With r²SCAN+SOC, we obtain for Ba2Au3Ga (Pmm2) a volume of 28.0 Å³/atom.

With PBEsol, we obtain for Ca2VO4 (Fd-3m) a volume of 13.0 Å³/atom.

Calculations on chalcopyrite TlCuSe2 with r²SCAN+SOC yield a volume of 25.5 Å³/atom. In experiments on it, the volume is 24.81 Å³/atom (diffraction).

With PET-MAD-S 1.6 (machine-learned potential), we obtain for cubic HfBa6O8 (Fm-3m) a volume of 20.7 Å³/atom.

With rMS-RPBEl, we obtain for tetragonal Al4GaN5 (I-4) (2.5 GPa) a volume of 10.7 Å³/atom.

Calculations on monoclinic TiHfMg2N4 (P2/m) with PBEsol yield a volume of 10.4 Å³/atom.

With PBEsol, we obtain for orthorhombic Pt8Ta3Hf (Immm) a volume of 16.1 Å³/atom.

Calculations on tetragonal CdMgSi2As4 (I-4) (uniaxial strain ∥ [110]: +2.4%) with PET-MAD-S 1.6 (machine-learned potential) yield a volume of 23.9 Å³/atom.

With PBEsol, we obtain for tetragonal ZnCdMg2O4 (P-4m2) (uniaxial strain ∥ [001]: -0.5%) a volume of 12.8 Å³/atom.

Calculations on L12 Ir3Ti (10 GPa) with HSE06 yield a volume of 13.7 Å³/atom. In the lab, Ir3Ti (Pm-3m) at ambient pressure shows a volume of 14.36 Å³/atom (diffraction).

With HSE06, we obtain for tetragonal BiY2O2 (I4/mmm) (-2.4% equibiaxial strain in (100)) a volume of 19.5 Å³/atom.

With PBEsol, we obtain for cubic Zn3PbSe4 (P-43m) a volume of 26.0 Å³/atom.